trigonal GeTaCSn [P3m1] (at a pressure of 4 GPa) was studied in DFT (PBEsol), where its DOS near EF (about ±0.4 eV) equals 0.466 states/eV per atom.

monoclinic Re2Ti2Se7Te [Pm] was studied in r2SCAN+rVV10, where its DOS near EF (about ±0.4 eV) equals 0.400 states/eV per atom.

Within PBE+D3(BJ), orthorhombic Nb2NiS5 [Cmcm] (under biaxial strain of -2.25% in the (010) plane) is found to have a DOS near EF (about ±0.4 eV) of 0.297 states/eV per atom, a strain energy Es of 9.764 meV per atom and an avg. in-plane stress (+ = tension) of -3.661 GPa.

Within DFT-LDA, monoclinic NbZrO4 [C2/m] is found to have a DOS near EF (about ±0.4 eV) of 0.141 states/eV per atom.

Within DFT (PBE), trigonal W3K2O9 [P-3m1] is found to have a DOS near EF (about ±0.4 eV) of 0.166 states/eV per atom.

orthorhombic Nb2ZrHfO8 [Pmm2] was studied in r2SCAN meta-GGA (remark: doubtful), where its DOS near EF (about ±0.4 eV) equals 0.510 states/eV per atom.

MnFe2Pd4Ni5 [Pmm2] (+2.4% biaxial strain in the (100) plane) was studied in DFT (PBEsol), where its DOS near EF (about ±0.4 eV) equals 0.792 states/eV per atom, its spin polarization ratio near the Fermi energy equals -43.51 %, its largest local spin magnetic moment μ_spin equals 3.694 μ_B, its strain energy Es equals 10.25 meV per atom and its avg. in-plane stress (+ = tension) equals 5.237 GPa.

NbW3Si8 [Immm] was studied in r2SCAN meta-GGA (remark: doubtful: the average over energy may be far from the value at the Fermi level itself, and can even change the other way), where its DOS near EF (about ±0.4 eV) equals 0.221 states/eV per atom.

Within optB86b-vdW, hexagonal In9Co2K [P6/mmm] is found to have a DOS near EF (about ±0.4 eV) of 0.389 states/eV per atom.

Within AM05, trigonal Ga2Cu9Au [P3m1] (remark: doubtful) is found to have a DOS near EF (about ±0.4 eV) of 0.318 states/eV per atom.

tetragonal ZnSnO2 [P4mm] was studied in DFT-LDA, where its DOS near EF (about ±0.4 eV) equals 0.111 states/eV per atom.

orthorhombic CoSe [Cmcm] was studied in DFT (PBE), where its DOS near EF (about ±0.4 eV) equals 0.930 states/eV per atom and its largest local spin magnetic moment μ_spin equals 0.766 μ_B.

As measured, PtMn (P4/mmm) has an ordered moment of 4.3 μB (for Mn, atomically ordered). Within WC, PtMn [P4/mmm] (remark: doubtful: the run may have ended in a false, metastable or unconverged electronic or spin state) is found to have a DOS near EF (about ±0.4 eV) of 0.596 states/eV per atom and a largest local spin magnetic moment μ_spin of 3.469 μ_B.

Within RPBE, monoclinic MoWCrO9 [P2/m] is found to have a DOS near EF (about ±0.4 eV) of 0.228 states/eV per atom.

rhombohedral Sn3MoS8 [R-3m] (under biaxial strain of +2.4% in the (0001) plane, other dimensions fixed) was studied in PW91, where its DOS near EF (about ±0.4 eV) equals 0.484 states/eV per atom.

In experiments on FeWO4 (P2/c), the ordered moment is 4.75 μB (for Fe, at 30 K, by neutron diffraction, on a powder). ferberite (FeWO4) [P2/c] was studied in DFT (PBEsol), where its DOS near EF (about ±0.4 eV) equals 0.467 states/eV per atom, its spin polarization ratio near the Fermi energy equals -99.58 % and its largest local spin magnetic moment μ_spin equals 3.542 μ_B.

Within DFT (PBE), monoclinic Cr2Ta3HfC6 [C2] (ferromagnetic order) is found to have a DOS near EF (about ±0.4 eV) of 0.417 states/eV per atom, a spin polarization ratio near the Fermi energy of 29.45 % and a largest local spin magnetic moment μ_spin of 1.959 μ_B.

cubic AlMn2Nb [Fm-3m] (opposite spins on successive (110) layers) was studied in WC, where its DOS near EF (about ±0.4 eV) equals 0.958 states/eV per atom and its largest local spin magnetic moment μ_spin equals 1.173 μ_B.

cubic ThB12 [Fm-3m] (at a pressure of 10 GPa) was studied in r2SCAN meta-GGA, where its DOS near EF (about ±0.4 eV) equals 0.119 states/eV per atom.

Mg2VO4 [Fd-3m] (spins alternating (001) planes) was studied in DFT-LDA (remark: doubtful: the average over energy may be far from the value at the Fermi level itself, and can even change the other way), where its DOS near EF (about ±0.4 eV) equals 0.383 states/eV per atom.

Experimentally, unstrained Sn6Mn6Hf (P6/mmm) has an ordered moment of 2.18 μB (for Mn, at 2 K, by neutron diffraction). hexagonal Sn6Mn6Hf [P6/mmm] (under biaxial strain of +1.5% in the (0001) plane) was studied in DFT (PBE), where its DOS near EF (about ±0.4 eV) equals 0.582 states/eV per atom, its spin polarization ratio near the Fermi energy equals -4.43 %, its largest local spin magnetic moment μ_spin equals 2.387 μ_B, its strain energy Es equals 6.096 meV per atom and its avg. in-plane stress (+ = tension) equals 3.789 GPa.

tetragonal Al6Ni2PtRh3 [P4mm] (under biaxial strain of -0.75% in the (001) plane) was studied in r2SCAN meta-GGA, where its DOS near EF (about ±0.4 eV) equals 0.361 states/eV per atom, its strain energy Es equals 0.620 meV per atom and its avg. in-plane stress (+ = tension) equals -0.854 GPa.

trigonal VWCr2N4 [P3m1] was studied in DFT (PBE), where its DOS near EF (about ±0.4 eV) equals 0.573 states/eV per atom.

When MnS2 (pyrite, Pa-3) is measured, the ordered moment is 5 μB (for Mn). cubic MnS2 [Fd-3m] was studied in DFT (PBEsol), where its DOS near EF (about ±0.4 eV) equals 0.381 states/eV per atom, its spin polarization ratio near the Fermi energy equals -9.92 % and its largest local spin magnetic moment μ_spin equals 2.732 μ_B.